DFT results

[PBE] Y2GaAlN4 in Pmm2: volume per atom = 13.9 Å³/atom
[PBE+U] GdBSiO5 in P3121: volume per atom = 11.0 Å³/atom
[Stillinger-Weber (force field)] CdHgTe2 in P-4m2: volume per atom = 33.8 Å³/atom
[SevenNet-0 (machine-learned potential)] rhombohedral BiFeO3 in R3c, +0.75% biaxial strain in the (0001) plane: volume per atom = 13.1 Å³/atom [measured: unstrained BiFeO3 (R3c): volume 12.36 Å³/atom (296 K, diffraction)]
[PBEsol] orthorhombic CoCdF4 in Cmmm, No. 65, spins alternating (001) planes: volume per atom = 13.3 Å³/atom
[CHGNet 0.3.0 (machine-learned potential)] orthorhombic NbTaY2O8 in C222, No. 21, at 6 GPa: volume per atom = 14.7 Å³/atom
[r2SCAN+rVV10] β-brass (CuZn) in Pm-3m, No. 221: volume per atom = 12.3 Å³/atom [measured: volume 12.77 Å³/atom (diffraction)]
[PBE] B1 RbH, +1.5% biaxial strain in the (001) plane: volume per atom = 28.4 Å³/atom [measured: unstrained RbH (Fm-3m): volume 27.35 Å³/atom (298 K, diffraction)]
[GFN1-xTB (tight binding)] tetragonal ordered AgI0.5Br0.5 in P4/mmm, No. 123: volume per atom = 27.1 Å³/atom
[SCC-DFTB (tight binding)] type-VIII clathrate Si, at 0.5 GPa: volume per atom = 22.2 Å³/atom [measured: Si (Fd-3m) at ambient pressure: volume 20.02 Å³/atom (diffraction)]
[PET-OMat-S (machine-learned potential)] orthorhombic CaSrAsCl in Pmmm, No. 47: volume per atom = 29.0 Å³/atom
[PBEsol] monoclinic ordered Nb0.25Ta0.75P in Pm, No. 6, +1.2% uniaxial strain along [100]: volume per atom = 15.8 Å³/atom
[PET-MAD-S 1.6 (machine-learned potential)] trigonal In6P5As in P3m1, No. 156: volume per atom = 26.1 Å³/atom
[SevenNet-0 (machine-learned potential)] hexagonal Sn6Mn3Fe3Sc in P6mm, No. 183: volume per atom = 17.5 Å³/atom
[MACE-MPA-0 (machine-learned potential)] tetragonal AsNbS4 in I-4, No. 82: volume per atom = 29.7 Å³/atom
[Tersoff (force field)] hexagonal SiO2 in P6_422, No. 181: volume per atom = 14.3 Å³/atom [measured: volume 13.23 Å³/atom (diffraction)]
[PBEsol] rhombohedral PbK4P2 in R-3m, No. 166: volume per atom = 37.0 Å³/atom
[PET-OMAD-S (machine-learned potential)] HfMoSi4 in Cmme: volume per atom = 14.6 Å³/atom
[LDA] HfSSe in P3m1, +0.5% biaxial strain in the (0001) plane: volume per atom = 22.2 Å³/atom
[PBEsol] trigonal Sc2BiLaO6 in P-3m1, No. 164: volume per atom = 14.6 Å³/atom
[Stillinger-Weber (force field)] trigonal ordered ZnS0.75Se0.25 in P3m1, No. 156, -1% uniaxial strain along [11-20]: volume per atom = 20.5 Å³/atom
[r2SCAN] CuOsCa2O6 in Fm-3m (remark: doubtful): volume per atom = 11.6 Å³/atom
[MACE-MPA-0 (machine-learned potential)] Fe2CoNi in P4/mmm: volume per atom = 11.5 Å³/atom
[WC] Rb2FBr in P4/mbm, +1% uniaxial strain along [100]: volume per atom = 29.7 Å³/atom